Simulation summary

Task: estimate the ωB97M-V/SMD//B3LYP-D4 result for the aqueous cleavage of the Si-C bond of Si(OSiH3)3-CH3 (a cluster model of a low-k organosilicate) by water (3 further explicit waters, in pure water, associative path) (remark: this method missed its lab check; the change with temperature is unreliable).
Answer: ΔG‡ at 80 °C (maximum rise in G from the reactants or any prior minimum) 217.7 kJ mol⁻¹, log10 of the Eyring rate constant per bond (s⁻¹) in pure water at 80 °C -19.3, ΔG‡ at 160 °C (maximum rise in G from the reactants or any prior minimum) 233.9 kJ mol⁻¹ and log10 of the Eyring rate constant per bond (s⁻¹) in pure water at 160 °C -15.3

Task: estimate the DFT-PBEsol result for a SrTiO3-based perovskite alloy with 1 La on the Sr sublattice and 1 Al on the Ti sublattice per 4 formula units (lowest arrangement found, (001) film at -2% biaxial strain, space group P2) (remark: not checked against measurements; for one orientation of the dopants).
Answer: frequency of the lowest optical mode at Γ in the 20-atom cell without LO-TO splitting 71 cm^-1 and highest long-wavelength optical phonon frequency (20-atom cell, no longitudinal-transverse splitting) 824 cm^-1

Q: What does PBEsol ΔSCF on HSE06 geometries give for a Si atom (bonded to 4 N at 1.69 to 1.81 Å; 2.9 Å from the defect's centre; 3.2 Å into the amorphous Si3N4 from the interface at the N face (000-1) of GaN) at an N vacancy (charge +1; 5.5 Å into the amorphous Si3N4 from the interface at the Ga face (0001) of GaN) in a stack of Si3N4 on the polar faces of GaN (remark: atoms' shifts narrowly missed their lab check; one small model of the interface; the frozen core made Si's shifts 12% too large in test molecules)?
A: The XPS binding-energy shift of Si 2p from the same atom's defect-free value is 0.63 eV, the Si 2p chemical shift due to initial-state effects, relative to the same atom in the defect-free system is 0.70 eV and the screening part of the defect-induced Si 2p core-level shift (same atom, with vs. without the defect) is -0.07 eV.

Q: What does CCSD(T)//ωB97X-D3(BJ) give for the gas-phase dissociative ionization e⁻ + OsMe3 → OsMe2 + CH3⁺ + 2 e⁻ (remark: not checked against measurements)?
A: The thermochemical threshold at 0 K is 12.38 eV.

Task: estimate the r2SCAN+rVV10 result for XeF2 adsorbed on hydroxylated hexagonal La2O3(0001) with 10.0 OH per nm² (coverage 0.83 per nm², intact) (remark: one of several forms of this termination; the surface is metastable, as it has a lower form; at best metastable, as a reacted form is lower in r2SCAN+rVV10).
Answer: d_min(Xe_ads-La_surf) 4.10 angstrom, shortest O-H···F hydrogen bond length, from surface H to acceptor F 2.05 angstrom and largest change in Xe-F bond length on adsorption 0.026 angstrom

Measurements on ZrBr (R-3m) find a volume of 24.86 Å³/atom (diffraction).
Task: estimate the rev-vdW-DF2 result for ZrBr in R-3m.
Answer: mean atomic volume 25.1 Å³ per atom

Q: What does DFT-r2SCAN give for Ar_i migration in ordered Hf0.5Zr0.5O2 in Pc, No. 7 (an ordered alloy, path: the lowest for long-range travel along one line, charge 0) (remark: depends on the cell's size; not checked against measurements)?
A: The diffusion barrier is 1.56 eV.

Q: What does transition-state theory on ωB97M(2)//PBE0-D3(BJ) give for the gas-phase reaction NbCl5 + H2O → NbCl4(OH) + HCl (remark: not checked against measurements; the barrier from the reactants' complex may be much higher)?
A: The base-10 logarithm of the per-molecule reaction rate in s⁻¹ at 200 °C and p(co-reactant) = 100 Pa is 1.3, the base-10 logarithm of the per-molecule reaction rate in s⁻¹ at 300 °C and p(co-reactant) = 100 Pa is 1.6 and the base-10 logarithm of the per-molecule reaction rate in s⁻¹ at 400 °C and p(co-reactant) = 100 Pa is 1.8.

Task: estimate the r2SCAN ΔSCF on r2SCAN+rVV10 geometries result for a surface Si atom (bonded to 4 Si; 2.7 Å below the surface's top heavy atom; one of 9 alike) of Si(111) with CH3 chemisorbed on all top-layer Si atoms, one per atom.
Answer: silicon 2p3/2 ionisation energy referred to the vacuum level and calibrated against one measured line 102.95 eV, XPS chemical shift of Si 2p3/2 from the substrate component -0.10 eV, ΔBE_initial(Si 2p3/2) vs. substrate peak -0.20 eV and core-hole screening contribution to the Si 2p3/2 BE shift relative to the substrate signal 0.10 eV

Task: estimate the HSE06 on r2SCAN+rVV10 geometries result for Zn/Hf co-substituted wurtzite GaN with cation-site fractions of 8.33% Zn and 8.33% Hf (stress-free, one quasi-random Ga40Zn4Hf4N48 cell, lowest unconstrained path found for polarization reversal in 48 formula units).
Answer: computed band-gap energy (at the transition state) 2.73 eV

Task: estimate the PBEsol on HSE06 geometries result for the Cu_Ga defect in gallium mononitride (charge 0, spin 1, about Cs symmetry, nucleus: Ga with 4 N at 1.94 to 1.96 Å, 3.23 Å from the atom with the most spin).
Answer: Voronoi spin population of the atom 0.005 electrons

Task: estimate the DFT-r2SCAN result for Ni-site Cl at the (101) twin boundary in NiSi (MnP structure type) (one solute atom per 1.01 nm²) (remark: not checked against measurements; the solute relaxes over 1 Å off that site).
Answer: energy of the solute at its most stable segregation site minus that on a substitutional site in bulk NiSi -2.90 eV

Q: What does DFT-r2SCAN give for 4H-SiC (P63mc) with P on 2.78% of the Si sites (1.3×10²¹ cm⁻³) (periodic array of neutral dopants, site beside 4 C (quasi-cubic), at the undoped r2SCAN lattice, site symmetry 3m, no spin-orbit coupling) (remark: the same calculation in HSE06 missed its lab check; another form is close in energy, and other methods may prefer it)?
A: The computed ΔEg on doping (host-like band edges) is -0.021 eV.

Q: What does LAK + Boltzmann transport with a constant mean free path give for Al2Ba3Ge2 in Immm, No. 71 (r2SCAN structure, axes a < b < c) (remark: the same calculation in r2SCAN missed its lab check; a component's sign depends on the scattering that is assumed; so anisotropic that a polycrystal's value can lie far from the mean)?
A: The ordinary low-field Hall coefficient RH for B ∥ a at 295 K (negative for electrons) is 24.8 ×10⁻¹⁰ m³/C, the weak-field ordinary Hall coefficient at 295 K with the magnetic field along the b axis is -24.1 ×10⁻¹⁰ m³/C, the low-field ordinary RH (295 K, H ∥ c) is -2.58 ×10⁻¹⁰ m³/C and the ordinary ⟨RH⟩ (295 K, B → 0, orientation average) is -0.634 ×10⁻¹⁰ m³/C.

Task: estimate the optB86b-vdW result for 8L WSe2 (AbA BcB CaC AbA BcB CaC AbA BcB stacking) (sites lettered from the bottom, anions in capitals) (remark: not checked against measurements).
Answer: distance between neighboring atomic planes at the interface of layers 7 and 8 from the bottom 3.198 angstrom

Q: What does rev-vdW-DF2 give for interstitial F at the coincidence interface of Al3Sc(111) with two sheets of graphene (one solute atom per 0.87 nm², matched at 3:16 surface cells, rotated by 30°, graphene strained by 1.8% and 1.8%) (remark: not checked against measurements; an idealized interface, with no sites tried inside the graphene)?
A: The most negative segregation energy from an interstitial site in bulk Al3Sc (negative if segregation is favoured) is -2.18 eV.

Task: estimate the RPBE-D3//r2SCAN+rVV10 result for HfCp2Me2 adsorbed on α-cristobalite SiO2(101) with 4.9 single silanols per nm² (coverage 0.61 per nm², intact) (remark: the same calculation in r2SCAN+rVV10 missed its lab check).
Answer: binding energy to the surface (negative if bound) -0.75 eV

Task: estimate the r2SCAN+rVV10 result for Ti-doped tetragonal HfO2 (P42/nmc) with 12.5% of the cation sites substituted (stress-free, one quasi-random Hf28Ti4O64 cell) (remark: the tetragonal cell is distorted, and is tetragonal only on average).
Answer: volume per cation 32.93 Å³

Q: What does DFT-r2SCAN give for carborundum in F-43m, No. 216 (in shear on (111) along [-1-12], other stresses relaxed)?
A: The volume strain εV under 1.4% applied shear strain is 0.0 %, the volume strain εV under 3.5% applied shear strain is 0.0 %, the volume strain εV under 7% applied shear strain is -0.1 %, the volume strain εV under 10.5% applied shear strain is -0.1 %, the volume strain εV under 14% applied shear strain is -0.1 % and the volume strain εV under 17.5% applied shear strain is -0.1 %.

Q: What does transition-state theory with Eckart tunneling on r2SCAN-D4//ωB97X-D3(BJ) give for the gas-phase silylation Ru(C2H5)Cp(CO)2 + Si2H6 → Ru(SiH3)Cp(CO)2 + SiH3CH2CH3 (remark: not checked against measurements; part of the path wasn't followed, so the barrier may be higher)?
A: The log10 of the high-pressure-limit rate constant (cm³ molecule⁻¹ s⁻¹) at 100 °C is -40.3, the log10 of the high-pressure-limit rate constant (cm³ molecule⁻¹ s⁻¹) at 200 °C is -35.1, the log10 of the high-pressure-limit rate constant (cm³ molecule⁻¹ s⁻¹) at 300 °C is -31.6 and the log10 of the high-pressure-limit rate constant (cm³ molecule⁻¹ s⁻¹) at 400 °C is -29.2.

Q: What does ωB97X-D3(BJ) give for gaseous SiHMe2 (name: hydridodimethylsilicon)?
A: The zero-point energy is 2.211 eV.

Q: What does transition-state theory on r2SCAN+rVV10 give for tricarbonyl(trimethylenemethane)ruthenium adsorbed on a full inhibitor layer of 1,2,4-triazole (bound by triazole → C2H2N3* + ½ H2; 5.6 per nm²), less one molecule per cell, on bare TiN(100) (1.78 nm² cell, gas at 10 Pa) (remark: not checked against measurements; with estimated vibrations)?
A: The log10 of the equilibrium fractional coverage of the molecular (non-dissociated) precursor state at 250 °C, ignoring its reactions is -5.1.

Task: estimate the r2SCAN+rVV10 result for bixbyite-type Y2O3(111) with 9.3 HCl per nm² adsorbed on the clean surface (1.94 nm² cell) (remark: a rebuilt layer, which a real surface needn't reach).
Answer: number of broken back bonds per cell 22

Task: estimate the HSE06 on r2SCAN geometries result for Ga-substituted SiGe (F-43m, Si-site dopant fraction 6.25%, dopant concentration 1.5×10²¹ cm⁻³) (ordered alloy, periodic array of neutral dopants, at the undoped r2SCAN lattice, no spin-orbit coupling) (remark: this method missed its lab check).
Answer: computed ΔEg on doping (host-like band edges) -0.109 eV

Task: estimate the TASK result for interstitial H near the interface of ZrO2/SiO2 on Si(001) (6.5 Å into the Si from interface 1, the upper (001) face of Si against SiO2, bonded to 2 Si at charge +1, bonded to 1 Si at charge -1) (remark: one site in one model; its depth differs with its charge; the same calculation in HSE06 missed its lab check).
Answer: E(+1/-1) − EV, with EV of Si 0.66 eV

Q: What does ωB97M-V/SMD//B3LYP-D4 with no outer waters give for the ligand-exchange equilibrium [Hf(OH)4(H2O)2] + HNO2 ⇌ [Hf(NO2)(OH)3(H2O)2] + H2O in water (ligand, in any protonation state: nitrite) (remark: not checked against measurements, and ωB97M-V/SMD's mean absolute error on binding constants is 8.1 log units)?
A: The log K value for the reaction at 25 °C is 5.0 and the standard Gibbs free energy of reaction at 25 °C is -28.3 kJ mol⁻¹.

Q: What does r2SCAN-D4/SMD//B3LYP-D4 with 12 explicit outer waters give for the aqueous equilibrium [WO2(C2O4)(OH)(H2O)]⁻ ⇌ [WO2(C2O4)(OH)2]²⁻ + H⁺ (ligand, in any protonation state: oxalate) (remark: the same calculation in ωB97M-V/SMD missed its lab check; the method's mean absolute error on like measurements is 2.6 log units; a structure keeps a stray imaginary mode)?
A: The pK_a at 25 °C is 2.2.

Q: What does DFT-r2SCAN give for an O vacancy (charge +1; the missing O was bonded to 2 In and 1 Zn; nearest metals Zn at 1.9 Å, In at 2.2 Å, In at 2.5 Å, Zn at 2.8 Å and Zn at 3.1 Å) in amorphous InGaZnO4 generated with a cooling rate of 270 K/ps (remark: not checked against measurements; a learned potential made the glass; this form is never the stable one in HSE06)?
A: The square root of the second central moment of the full EPR spectrum due to In, Ga and H hyperfine interactions is 305.1 mT, the rms EPR linewidth ΔB_rms (whole pattern, In, Ga and H hyperfine structure, top-contributing nucleus left out) is 7.6 mT and the normalized participation ratio of the spin density (~170-atom cell) is 0.049.

Q: What does RPBE//rev-vdW-DF2 give for CH3NHCCH2* dissociation to CH2CNHCH2* + H* at the (0001) surface of ruthenium (remark: not checked against measurements)?
A: The reaction energy with each species adsorbed separately is -0.01 eV.

Task: estimate the harmonic transition-state theory on rev-vdW-DF2 result for the reaction AlH2(EtCp)* → AlH2* + (EtCp)* on Al/Co-terminated CoAl(110) (remark: this method missed its lab check on barriers; the saddle has no imaginary mode on a rigid slab).
Answer: log₁₀ of the forward rate constant kf (s⁻¹) at 200 °C 6.7, log₁₀ of the forward rate constant kf (s⁻¹) at 300 °C 7.8, log₁₀ of the forward rate constant kf (s⁻¹) at 400 °C 8.7, base-10 logarithm of the per-site reverse rate constant in s⁻¹ at 300 °C and unit coverages 7.6 and log10 γ at 300 °C, γ = reaction probability per gas-surface collision 0.0

Q: What does ωB97M-V//PBE0-D3(BJ) give for gaseous RuOF4 (10 Pa in 100 Pa of N2) (remark: not checked against measurements)?
A: The log10 of the equilibrium monomer fraction at 100 °C, per formula unit is 0.0, the log10 of the equilibrium monomer fraction at 200 °C, per formula unit is 0.0, the log10 of the equilibrium monomer fraction at 300 °C, per formula unit is 0.0 and the log10 of the equilibrium monomer fraction at 400 °C, per formula unit is 0.0.

Q: What does ωB97M-V//ωB97X-D3(BJ) give for the gas-phase dissociative ionization e⁻ + CF3CH=CF2 → CF3CCF2 + H⁺ + 2 e⁻ (parent molecule: 1,1,3,3,3-pentafluoropropene)?
A: The thermochemical threshold at 0 K is 18.53 eV.